First-principles data

| compound | symmetry | system | method | result | lab value |
|---|---|---|---|---|---|
| Pb5STe4 | C2/m | (010) face, 9.0 Å film | HSE06 | calculated smallest direct gap 1.439 eV | - |
| In4AlPAs4 | I-4m2 | (100) surface, 8.4 Å film | PBEsol | calculated smallest direct gap 1.035 eV | - |
| Al5As2Sb3 | R3m | (11-20) surface, 6.3 Å film | LDA | calculated smallest direct gap 0.154 eV | - |
| pyrite-type MgTe2 | - | (110) face, 5.0 Å film | HSE06@PBE | calculated smallest direct gap 1.895 eV | - |
| Y2Ge3N4O3 | - | thin film exposing the (100) face, about 8 Å thick (on the ordered crystal's own axes), with As for the outermost N | PBEsol | calculated smallest direct gap 0.527 eV | - |
| Mg2Ta2O7 | P-1 | - | r2SCAN | calculated smallest direct gap 4.533 eV | - |
| BeHgZn2S4 | R3m | (11-20) face, 9.4 Å film | HSE06 | calculated smallest direct gap 2.737 eV | - |
| CuCdAlS3 | Cm | (010) face, 7.6 Å film | HISS | calculated smallest direct gap 3.264 eV | - |
| half-Heusler LiZnAs | - | (110) face, 12.5 Å film | HISS+SOC | calculated smallest direct gap 1.883 eV | bulk LiZnAs (F-43m): band gap 1.51 eV (300 K, optical absorption edge) |
| GeBi2S2Te2 | R3m | - | HSE12s | calculated smallest direct gap 1.198 eV | - |
| SrHN | Cmcm | - | HISS | calculated smallest direct gap 2.995 eV | - |
| KLiCu2Cl4 | I222 | - | HISS | calculated smallest direct gap 5.308 eV | - |
| HfPt2S6 | R-3 | sheet, 1 layer | HISS+SOC | calculated smallest direct gap 2.960 eV; hole eff. mass (directional harmonic avg.) 0.849 m_e | - |
| LiCN4H2O | P-1 | sheet, 1 layer | HSE06+D3 | calculated smallest direct gap 5.710 eV | - |
| MgZn2P2 | - | thin film exposing the (11-20) face, about 8 Å thick (on the ordered crystal's own axes) | HISS+SOC | calculated smallest direct gap 1.972 eV | - |
| Ge2SeTe | R3m | (11-20) face, 8.2 Å film | SCAN | calculated smallest direct gap 0.955 eV | - |